Cs2TlCu2F7 (space group I4/mmm); r²SCAN; average volume per atom: 16.7 A^3/atom
C3H7N9O (space group P21/c); r²SCAN+rVV10; average volume per atom: 9.0 A^3/atom [experimental value: volume 9.92 Å³/atom (298 K, diffraction)]
orthorhombic MgY3Zn (space group #63); r²SCAN; average volume per atom: 26.8 A^3/atom
tetragonal IrTa2Ti (space group #131); r²SCAN; average volume per atom: 16.6 A^3/atom
TlZn2PuCl8 (space group R-3); r²SCAN+U; average volume per atom: 27.6 A^3/atom
monoclinic Ag3Cl2F6Sn (space group #12); r²SCAN; average volume per atom: 17.1 A^3/atom
LiCeBe2H8 (space group P-3); r²SCAN; average volume per atom: 9.5 A^3/atom
rhombohedral O12PaRb2Te3 (space group #166); r²SCAN; average volume per atom: 16.5 A^3/atom
triclinic CsKO3Si (space group #2); r²SCAN; average volume per atom: 18.8 A^3/atom
trigonal CdCl6KPu (space group #163); r²SCAN+U; average volume per atom: 31.7 A^3/atom
monoclinic Cl6HoK2Li (space group #14); r²SCAN+rVV10; average volume per atom: 25.5 A^3/atom
rhombohedral Fe2O12Se3 (space group #148); r²SCAN+U; average volume per atom: 14.3 A^3/atom
anti-CdCl2-type Cs2O; r²SCAN+rVV10; average volume per atom: 31.9 A^3/atom [experimental value: volume 33.10 Å³/atom (diffraction)]
tetragonal MoSi2V5 (space group #115); r²SCAN; average volume per atom: 13.1 A^3/atom
PdPt6Cu (space group P4/mmm); r²SCAN; average volume per atom: 14.8 A^3/atom
monoclinic Cl5MnTl2 (space group #8); r²SCAN+U+rVV10; average volume per atom: 28.4 A^3/atom